First-principles data

| crystal | space group | case | expt. | method | remark | result |
|---|---|---|---|---|---|---|
| L12 VCo3 | - | Nb substituting for vanadium, 1 out of 8 | - | optB88-vdW | - | DOS within ~0.4 eV of E_F 1.008 states/eV per atom |
| Ti2In5 | P4/mbm, No. 127 | Zr substituting for Ti, 1 out of 8 | - | r²SCAN | - | substitution energy -0.4 eV |
| Pt4Cu | I4/m, No. 87 | (100) surface, film thickness 9.1 Å | - | HSE06 | doubtful: it includes the strain energy of another functional's geometry | surface energy σ 2.3 J/m2 |
| Hf2ZrTiO2 | C2/m, No. 12 | - | - | r²SCAN | - | ρ_calc 9.913 g/cm3; mean nearest-neighbour distance 2.269 angstrom; a-axis lattice constant 10.21 angstrom; lattice parameter b 6.326 angstrom; c-axis length 7.482 angstrom; ∠(a, c) of the conventional cell 132.9 degrees |
| Cd2HgZn2S5 | Cm | (010) surface, 4.0 Å film | - | r²SCAN | - | surface energy σ 0.3 J/m2 |
| MgPt2Zn2Ga2 | R-3m, No. 166 | (11-20) surface, film thickness 6.5 Å | - | SevenNet-0 (machine-learned potential) | - | surface energy σ 0.8 J/m2 |
| CsCaI3 | R-3c, No. 167 | - | - | HISS | - | theoretical lowest direct bandgap 5.294 eV |
| Hf5Pt3 | I4/mcm | neutral Hf vacancy (4-fold site), 32-atom cell, Hf-rich | - | mBEEF | doubtful: it includes the strain energy of another functional's geometry | defect formation enthalpy ΔH_f 2.2 eV |
| Sc4Zn | I4/mmm, No. 139 | (101) surface, film thickness 12.7 Å | - | HSE06 | - | work function φ 3.1 eV |
| LaIrAl | Pnma, No. 62 | - | - | r2SCAN+SOC | - | DOS within ~0.4 eV of E_F 0.566 states/eV per atom |
| Rb3AuSn4 | Pmmn, No. 59 | (001) surface, film thickness 13.1 Å | - | r²SCAN | - | electron affinity χ 2.9 eV |
| Ru2Al3 | I4/mmm, No. 139 | Na substituting for Ru, 1 out of 10 | - | HSE06 | - | DOS within ~0.4 eV of E_F 0.222 states/eV per atom |
| SrBi2O6 | P63/mcm, No. 193 | neutral Li in an interstitial position, vs. pure elements, 36 atoms/cell | - | MACE-MPA-0 (machine-learned potential) | - | defect formation enthalpy ΔH_f -3.2 eV |
| K3NbO2S2 | Fmm2 | (110) surface, 13.7 Å film | - | HISS | - | electron affinity χ 2.0 eV |
| MnAl | Pm-3m, No. 221 | - | MnAl (τ, P4/mmm): ordered moment 1.94 μB (for Mn) | HSE06 | - | DOS within ~0.4 eV of E_F 0.331 states/eV per atom; spin polarization near the Fermi level -55.62 %; largest local magnetic moment (spin contribution) 3.915 μB |
| θ-TaN | - | - | - | r2SCAN+SOC | - | DOS within ~0.4 eV of E_F 0.029 states/eV per atom |
| Y6SiTe3S2 | C2/m, No. 12 | (100) surface, film thickness 10.0 Å | - | rev-vdW-DF2 | doubtful: it includes the strain energy of another functional's geometry | surface energy σ 1.3 J/m2 |
| Sr2LuBiO6 | R-3 | Sn substituting for Bi, 1 in 4 | - | DD-RSH-CAM | doubtful: the moment doesn't fit the electron count, so bands are partly filled on this k-mesh | theoretical largest energy gap near the Fermi level 3.438 eV; theoretical ε(lowest unoccupied) − ε(highest occupied) 0.000 eV; net spin magnetic moment per cell 0.500 μB; largest local magnetic moment (spin contribution) 0.110 μB |
| Sc3AgAl3Ge2 | P-62m, No. 189 | (10-10) surface, film thickness 17.5 Å | - | r2SCAN+D3(BJ) | - | DOS within ~0.2 eV of E_F 0.457 states/eV per atom |
| BaB6 | Pm-3m, No. 221 | - | volume 11.11 Å³/atom (diffraction) | r²SCAN | - | mean atomic volume 11 Å^3/atom |
| Ti5CuSb2 | C2/c, No. 15 | neutral Sb antisite on the Cu site, simulation box of 32 atoms | - | HSE06 | - | DOS within ~0.4 eV of E_F 0.592 states/eV per atom |
| In8PAs3Sb4 | Pmm2, No. 25 | - | - | HSE06 | - | theoretical ε(lowest unoccupied) − ε(highest occupied) 0.146 eV |
| Sc6Ga2N | Fm-3m, No. 225 | (111) surface, film thickness 15.0 Å | - | r2SCAN+rVV10 | - | DOS within ~0.2 eV of E_F 0.950 states/eV per atom |
| ordered AlP0.8Sb0.2 | I-4, No. 82 | (100) surface, film thickness 17.7 Å | - | r2SCAN+rVV10 | doubtful: it includes the strain energy of another functional's geometry | surface energy σ 1.6 J/m2 |
| Pt5S4Se3Te3 | P3m1, No. 156 | neutral Te self-interstitial, vs. pure elements, 45 atoms/cell | - | HSE06+D3(BJ) | doubtful: it includes the strain energy of another functional's geometry | defect formation enthalpy ΔH_f 1.2 eV |
| Ca5Mg4Al | P4/mmm | neutral Ca vacancy (site 1 of 3), 40-atom cell | - | r²SCAN | - | avg. 1NN radial relaxation around the defect (+ outward, − inward) -0.452 angstrom; largest host-atom relaxation distance 0.459 angstrom |
| Cd4HgS4Se | Imm2, No. 44 | (010) surface, film thickness 6.3 Å | - | r2SCAN+SOC | doubtful: it includes the strain energy of another functional's geometry | surface energy σ 0.4 J/m2 |
| Co2Pd3Ni2 | R3m, No. 160 | (11-20) surface, film thickness 5.2 Å | - | r²SCAN | - | net spin moment 1.0 μB per atom |
| V4In2CN | P-3m1, No. 164 | P substituting for C, 1 out of 4 | - | PBEsol+DMFT | - | maximum long-time d-shell magnetic moment in the paramagnetic phase 0.289 μB; largest instantaneous d-shell moment m_inst 1.856 μB |
| WRh2Co | Ama2, No. 40 | (010) surface, film thickness 9.2 Å | - | BEEF-vdW | doubtful | largest local magnetic moment (spin contribution) 0.769 μB |
| La8RhGe5 | I-4, No. 82 | neutral Rh antisite on the La site (9-fold site), simulation box of 28 atoms | - | PBEsol | - | DOS within ~0.4 eV of E_F 0.703 states/eV per atom |
| Ba2SnBi2 | P4/mbm | neutral H interstitial, 30-atom cell, from the pure elements | - | r²SCAN | doubtful | defect formation enthalpy ΔH_f 0.3 eV |